Calculated properties

* corundum-type Ti2O3 (R-3c): DFT (LDA) (remark: doubtful: it includes the strain energy of another functional's geometry) energy of formation -3.4 eV/atom; vs experiment: formation enthalpy = -1535.5 kJ/mol (298 K)
* tetragonal CuIr (P4/mmm), on the lattice of AlCu: DFT (PBE) Drude plasma energy (along c) 6.152 eV, resistivity times mean free path, ρλ (mean over directions) 4.851 10⁻¹⁶ Ω m², resistivity times mean free path, ρλ (in the basal plane) 4.504 10⁻¹⁶ Ω m², resistivity times mean free path, ρλ (along c) 5.732 10⁻¹⁶ Ω m²
* monoclinic GeSn3O8 (P2/m): DFT (PBEsol) hole mass (harmonic mean over directions) 1.428 m_e
* hexagonal SnGe3 (P63mc), -0.5% biaxial strain in the (0001) plane: MACE-MPA-0 (machine-learned potential) volume 26 Å³/atom
* cubic CuO2 (Fd-3m): DFT (PBE) lattice constant a 8.276 Å, density 4.478 g/cm³, mean distance to the nearest neighbour 1.946 Å, shortest distance from Cu to its first shell of neighbours 1.946 Å, longest distance from Cu to its first shell of neighbours 1.946 Å
* rhombohedral GaIn2ScO6 (R3), +2.4% biaxial strain in the (0001) plane: TPSS theoretical band gap 2.1 eV
* Ti2SiO6 (C2), -3% uniaxial strain along [001]: DFT (PBEsol) hole mass (harmonic mean over directions) 2.034 m_e
* cubic BiMg3H3 (Pm-3m): DFT (PBE) mean electron mass 0.20 m_e
* Sb4SeTe5 (Cm), at 1 GPa: HSEsol theoretical band gap 0.3 eV
* orthorhombic SiGe (Imm2): r²SCAN+rVV10 theoretical band gap 0.5 eV; vs experiment: Si0.5Ge0.5 (alloy, amorphous): optical gap = 1.45 eV (film, hydrogenated a-Si,Ge:H, about 50 at.% Ge, glow discharge, Tauc plot)
* trigonal SnLi2F6 (P-31m), +0.5% uniaxial strain along [11-20]: PW91 theoretical band gap 4.4 eV
* Li4NbO4 (I4/m), -1.5% uniaxial strain along [100]: DFT (PBEsol) energy relative to the unstrained cell 0.648 meV/atom, uniaxial stress, positive in tension -1.127 GPa
* monoclinic WHfO5 (C2), +1.2% biaxial strain in the (100) plane: DFT (r2SCAN) longest distance from W to its first shell of neighbours 2.127 Å, strain normal to the (100) plane -0.554 %
* HfZrCSe (R3m), +2.4% biaxial strain in the (0001) plane: WC (remark: doubtful) mean Fermi velocity 4.976 10⁵ m/s
* tetragonal FeCu2F6 (P42/mnm): PBE+U energy of formation -2.1 eV/atom
* rhombohedral VZrC2 (R-3m): DFT (PBE) density of states within about 0.2 eV of the Fermi level 0.461 states/eV per atom, mean Fermi velocity 3.887 10⁵ m/s
* tetragonal Ni2KPBr (I4mm), at 2 GPa: DFT (LDA) density of states within about 0.2 eV of the Fermi level 0.691 states/eV per atom
* ZnGeBr6, sheet: DFT (PBEsol) ionization energy 6.9 eV
* orthorhombic NiRu5Ge3Si3 (Imm2), +2.4% uniaxial strain along [010], other dimensions held: PET-OMAD-S (machine-learned potential) energy relative to the unstrained cell 7.086 meV/atom, uniaxial stress, positive in tension 7.129 GPa
* hexagonal Ni2La2I (P-6m2), -0.75% biaxial strain in the (11-20) plane: DFT (PBEsol) volume 25 Å³/atom
* cubic Ni (Fm-3m), -2.25% uniaxial strain along [110]: RPBE volume 11 Å³/atom; vs experiment: unstrained Ni (Fm-3m): volume = 10.94 Å³/atom (diffraction)
* hexagonal Fe2SeTe (P-6m2): DFT (PBEsol) (remark: doubtful) volume 16 Å³/atom
* orthorhombic PbBa (Cmcm), +1.6% biaxial strain in the (001) plane: DFT (PBEsol) lattice constant a 5.393 Å, lattice constant b 12.87 Å, lattice constant c 4.744 Å, density 6.947 g/cm³, mean distance to the nearest neighbour 3.383 Å, shortest distance from Pb to its first shell of neighbours 3.103 Å; vs experiment: PbBa (Cmcm): a = 5.29, b = 12.6, c = 4.78 Å (on the paper's own axes)
* Y2Ru3Ni (R-3m), +2% biaxial strain in the (11-20) plane: PET-OMAD-S (machine-learned potential) energy relative to the unstrained cell 5.333 meV/atom, mean in-plane stress, positive in tension 2.678 GPa